DFT results

We ran DFT (PBEsol) on the Sc-Rh-Zn compound Sc2RhZn in P4/mmm and found that its electronic DOS in a window of about ±0.2 eV centered on the Fermi energy is 0.639 states/eV per atom, its Hill shear modulus is 45.81 GPa, its Hill Young's modulus E_H is 120.7 GPa, its second-order elastic constant C11 is 158.0 GPa, its second-order elastic constant C12 is 90.27 GPa and its second-order elastic constant C13 is 89.45 GPa.
When CaGeF6 in Fm-3m (on the lattice of CaTiF6) is calculated with PBE0-1/3, the calculated band gap is 10.28 eV.
When galena (lead(II) sulfide) is calculated with r²SCAN+rVV10, the formation energy from the elements is -0.74 eV atom⁻¹. Experiment gives it a formation enthalpy of -100 kJ/mol (298 K).
When rubidium tellurite in P321 ((0001) biaxial strain, ε = -1.5%) is calculated with DFT (PBEsol), the volume per atom is 22.2 Å³/atom. Measurements on unstrained Rb2TeO3 (C2/m) find a volume of 22.73 Å³/atom (diffraction).
We ran PBE0 on InGaAlBN4 in I-4 and found that its calculated direct band gap is 3.859 eV.
We ran SevenNet-l3i5 (machine-learned potential) on the magnesium mercury zinc sulfide Mg2HgZn3S6 in P3m1 and found that its volume per atom is 22.2 Å³/atom.
When Mo3PtGeSi3 in P4mm (with the lattice vectors of Ru3PtGeSi3) is calculated with AM05, the electronic DOS in a window of about ±0.2 eV centered on the Fermi energy is 0.708 states/eV per atom.
When magnesium metatitanate in R32 is calculated with DFT (PBEsol), the calculated band gap is 2.03 eV. In the lab, MgTiO3 (geikielite, R-3) shows a band gap of 3.7 eV.
When La2PtSe in R-3m is calculated with DFT (PBEsol), the electronic DOS in a window of about ±0.2 eV centered on the Fermi energy is 0.650 states/eV per atom, the Hill shear modulus is 26.87 GPa, the Hill Young's modulus E_H is 71.62 GPa, the second-order elastic constant C11 is 106.1 GPa, the second-order elastic constant C12 is 45.57 GPa and the second-order elastic constant C13 is 55.13 GPa.
When the Ca-Cu-Ga compound CaCuGa6 in P4/mmm is calculated with DFT (PBEsol), the lowest Γ-point phonon frequency excluding acoustic modes (imaginary reported as negative) is 24.65 cm-1.
When MgZn4Se3Te2 in Cm ((001) biaxial strain, ε = -1%) is calculated with PET-MAD-S 1.6 (machine-learned potential), the strain energy is 1.472 meV/atom and the avg. in-plane stress (+ = tension) is -0.873 GPa.
We ran r2SCAN meta-GGA on the Ta-Pt-Al compound TaPtAl in F-43m (-3.6% uniaxial deformation along [110]) and found that its volume per atom is 18.1 Å³/atom.
When the sodium lithium tantalum sulfide Na2LiTaS4 in P-42m (uniaxial strain ∥ [100]: +2%, transverse dimensions constant) is calculated with TPSSh, the calculated direct band gap is 4.148 eV.
When ReB2-type ruthenium diboride (uniaxial strain ∥ [0001]: +2%, transverse dimensions constant) is calculated with PET-OMAD-S (machine-learned potential), the strain energy is 7.676 meV/atom and the uniaxial stress (+ tensile, − compressive) is 13.95 GPa.
When NaDyS2 in R-3m is calculated with MACE-MPA-0 (machine-learned potential), the volume per atom is 23.2 Å³/atom.
When BiTeF in P63mc ((0001) biaxial strain, ε = +2%) is calculated with PET-MAD-S 1.6 (machine-learned potential) (remark: without LO-TO splitting), the maximum zone-center phonon frequency (no LO-TO splitting) is 204 cm-1.
We ran BLYP on cubic BaFeO3 and found that its magnetization M is 0.74 μB per atom. As measured, it has a saturation moment per atom of 0.7 μB (cubic perovskite, powder, in a saturating field, magnetisation).
When Cu5Ni in P4/mmm is calculated with PBEsol+SOC, the electronic DOS in a window of about ±0.2 eV centered on the Fermi energy is 0.473 states/eV per atom.
When the titanium carbide Ti3C in R-3c (with the lattice vectors of Ti3O) is calculated with HSE06 hybrid DFT (remark: without LO-TO splitting), the maximum zone-center phonon frequency (no LO-TO splitting) is 682 cm-1.
We ran rVV10 on Ge3S4Se2 in P3m1 and found that its electronic DOS in a window of about ±0.2 eV centered on the Fermi energy is 0.203 states/eV per atom.
When Nb2W3C2N3 in P-6m2 is calculated with r²SCAN+SOC, the calculated band gap is 0.00 eV.
We ran HSE12 on the magnesium zinc oxide Mg3ZnO4 in P4/mmm and found that its calculated band gap is 5.04 eV.
When MgY3N in Pmmm is calculated with DFT (PBEsol), the polycrystalline longitudinal sound velocity is 5.066 km/s, the v_t (polycrystal) is 2.958 km/s and the θ_D^el is 344.1 K.
When MoPtNi2 in I-4m2 is calculated with SevenNet-0 (machine-learned potential) (remark: doubtful: it relaxed to a cell whose proportions differ from the given one's by over 8%), the formation energy from the elements is -0.28 eV atom⁻¹.